DFT results

revPBE+D3(BJ) run on chalcopyrite copper aluminium disulphide, +1% strain applied along the [100] axis finished: calculated lowest direct bandgap = 1.569 eV [lab value: unstrained CuAlS2 (I-42d): band gap = 3.5 eV (optical absorption and thermoreflectance)]
LDA run on YScAl2O6 (space group P-3m1) finished: calculated lowest direct bandgap = 4.035 eV